Computed values

Compound	Space group	System	Method	Remark	Result	observed
LaCoIr	Imma	-	LDA	-	density of states within about 0.4 eV of the Fermi level 1.238 states/eV per atom	-
Sc2MgGe2	P4/mbm	neutral carbon interstitial (C_i), 30-atom cell	r2SCAN+SOC	-	density of states within about 0.4 eV of the Fermi level 0.332 states/eV per atom	-
Cd2OS	Cm	(010) facet, 5.8 Å film	HSE06	-	electron affinity 4.03 eV	-
Cu3Y3CdMg2	Amm2	-	PBEsol	-	volume 20.4 Å³/atom	-
Hf4SnC2Se	P-6m2	-	LDA	-	density of states within about 0.4 eV of the Fermi level 0.297 states/eV per atom	-
Hf3Sc2N4	P-3m1	(10-11) facet, 8.1 Å film	r2SCAN	-	mean distance to the nearest neighbour 2.147 Å; distance between the film's outermost nuclei 7.449 Å; shortest distance between two atoms 1.996 Å	-
TiCa2O4	Fddd	neutral vacant titanium site (Va_Ti), 28-atom cell, from the pure elements	PBEsol	doubtful: the run may have ended in a false, metastable or unconverged electronic or spin state	formation energy 15.39 eV	-
AlCu2Ta	P4mm	-	r2SCAN	-	formation energy -0.15 eV/atom	-
Cu2GaAlO4	Pmma	-	M08-HX	-	calculated widest gap near the Fermi level 6.598 eV; calculated gap between filled and empty levels 6.598 eV	CuAl0.5Ga0.5O2 (alloy, R-3m): band gap 2.84 eV (optical absorption)
AuBa3	R-3m	(11-20) facet, 11.5 Å film	PBEsol	-	surface energy 0.45 J/m2	-
molybdenum triboride (MoB3)	R-3m	-	LDA	-	density of states within about 0.4 eV of the Fermi level 0.118 states/eV per atom	-
Cu5PtSc6	Cmmm	(010) facet, 13.6 Å film	HSE06	-	work function 3.56 eV	-
GdCd3	P63/mmc	(10-10) surface, 11.4 Å film	PBEsol+SOC	doubtful	density of states within about 0.2 eV of the Fermi level 1.220 states/eV per atom	-
AgAu8Pd2	C2/m	-	PBEsol	-	formation energy -0.06 eV/atom	-
VCr3Rh20	Fmm2	-	r2SCAN	-	mean distance from V to its 12 nearest neighbours 2.667 Å	-
TaSi2C3	Cmc21	(010) facet, 8.5 Å film	HSE12s	-	calculated band gap 0.00 eV	-
Ag2BaGeS4	I222	(001) facet, 11.9 Å film	HSE12	-	ionization potential 5.88 eV	-
ZnBeI4	C2	-	HSE06+D3	-	lattice constant a 6.279 Å; lattice constant b 6.426 Å; lattice constant c 11.57 Å	-
AlMoCrV3	I4/mmm	-	SevenNet-l3i5 (machine-learned potential)	-	transverse speed of sound in a polycrystal 2.853 km/s; elastic Debye temperature 399.0 K	-
Sn3AuNa2	P63/mmc	sodium-site cadmium (Cd_Na) (6-fold site), 1 in 8	r2SCAN	-	lattice constant a 9.695 Å; lattice constant c 7.560 Å; mean distance from the doped site to its 6 nearest neighbours 3.218 Å; change in volume per atom 0.388 %	-
Al5PtIr4	P4/mmm	aluminum-site germanium (Ge_Al) (next to 8 Ir), 1 in 20	r2SCAN+SOC	-	density of states within about 0.4 eV of the Fermi level 0.216 states/eV per atom	-
Hf2TiTe6	-	neutral Te vacancy (next to 3 Hf) in a sheet, 27-atom cell	SOGGA	-	density of states within about 0.4 eV of the Fermi level 0.527 states/eV per atom	-
epsilon-iron	-	tin on a lattice site (Sn_Fe), 1 in 36	PBEsol	doubtful: it relaxed to a cell whose proportions differ from the given one's by over 8%	substitution energy 1.48 eV	-
α-gallium(III) oxide	-	(11-20) facet, 7.5 Å film	r2SCAN+rVV10	-	electron affinity 5.20 eV	Ga2O3 (β): electron affinity 4 eV (bulk)
Zn3CdSe2Te2	R3m	(11-20) facet, 8.4 Å film	r2SCAN+D4	-	ionization potential 5.70 eV	-
Ga3InAg4La2	P-4m2	indium-site silicon (Si_In), 1 in 4	vdW-DF	-	density of states within about 0.4 eV of the Fermi level 0.600 states/eV per atom	-
Pt5Rh4	-	slab model of the (110) surface, about 12 Å thick ({100} on the underlying cubic axes), with Ni for the outermost Pt	PBEsol	-	mean distance to the nearest neighbour 2.584 Å; height between the outermost atoms 9.322 Å; distance from a replaced site to the nearest atom of the rest of the film 2.498 Å	-
Ir2Sr2Si	C2/c	(100) facet, 9.6 Å film	PBEsol	-	surface energy 1.06 J/m2	-
BiKSTe	R3m	(11-20) facet, 6.4 Å film	HSE06	-	mean distance to the nearest neighbour 2.791 Å; distance between the film's outermost nuclei 4.822 Å; shortest distance between two atoms 2.428 Å	-
vacancy-ordered double perovskite Rb2ZrCl6	Fm-3m	-	HSE06	-	volume 31.1 Å³/atom	volume 29.29 Å³/atom (diffraction)
Au2CuMg3Ba3	P-62m	-	r2SCAN	-	density of states within about 0.4 eV of the Fermi level 0.665 states/eV per atom; energy of mixing from BaMgAu and BaMgCu in the P-62m structure -1.541 meV/atom	-
VNb2TaN4	P-6m2	vanadium-site tungsten (W_V), 1 in 4	LDA	doubtful: it includes the strain energy of another functional's geometry	substitution energy 1.13 eV	-